* Co₃Pt (No. 221): DFT-PBEsol lowest optical phonon at the zone centre (negative if imaginary) 117.6 cm⁻¹
* ordered WSe₀.₂₅S₁.₇₅ (No. 8), (100) in-plane biaxial strain of -1%: r²SCAN+D3(BJ) calculated smallest direct gap 1.625 eV
* Sr2AlNbO6 (P4/mmm): DFT-PBE formation energy -2.94 eV/atom
* VSiCSn (No. 25): PET-OMat-S (machine-learned potential) (remark: not the ground state; without LO-TO splitting) highest zone-center phonon 798 cm-1
* Mg4ZrHfO8 (C2/m): DFT-PBE hole mass (harmonic mean over directions) 1.850 m_e
* Sr₄As₂O (No. 139): SevenNet-l3i5 (machine-learned potential) (remark: without LO-TO splitting) highest zone-center phonon 326 cm-1
* FeMn2CSn (P4/mmm), at 4 GPa: DFT-PBE density of states within about 0.2 eV of the Fermi level 0.902 states/eV per atom, spin polarisation near the Fermi level -20.91 %, largest spin moment on one atom 1.261 μB
* ZrTiO4 (P21), -3% uniaxial strain along [010]: DFT (LDA) (remark: doubtful) electron effective mass 2.34 m_e
* L21 Co₂FeSi: PET-OMat-S (machine-learned potential) (remark: without LO-TO splitting) highest zone-center phonon 297 cm-1
* ScH₂ (No. 225), in the TiH₂ lattice: DFT (r2SCAN) density of states within about 0.2 eV of the Fermi level 0.178 states/eV per atom, mean Fermi velocity 6.943 10⁵ m/s
* LaScO₃ (No. 156), external pressure of 4.5 GPa: B3LYP calculated band gap 5.54 eV [lab value: LaScO3 (Pnma) at ambient pressure: band gap = 6.0 eV (onset of optical conductivity)]
* willemite-II Si₃N₄ (No. 220), uniaxial [001] strain of +2%, laterally clamped: DFT-PBE static dielectric constant 9.5 [lab value: unstrained Si3N4 (amorphous): static permittivity = 7.5 (298 K)]
* hexagonal BaVSe3 (P63/mmc), -1% biaxial strain in the (0001) plane: DFT-PBE density of states within about 0.2 eV of the Fermi level 0.724 states/eV per atom, spin polarisation near the Fermi level 64.90 %, largest spin moment on one atom 1.108 μB, energy relative to the unstrained cell 1.201 meV/atom, mean in-plane stress, positive in tension -0.776 GPa
* Ge2Si3 (R3m), +3.6% shear strain between [11-20] and [0001]: DFT-PBE calculated band gap 0.31 eV
* ordered SnZr₀.₅Hf₀.₅O₃ (No. 123): DFT-PBEsol (remark: doubtful: it includes the strain energy of another functional's geometry) formation energy -2.47 eV/atom
* MoNi₂Al (No. 225): PET-OMat-S (machine-learned potential) formation energy -0.19 eV/atom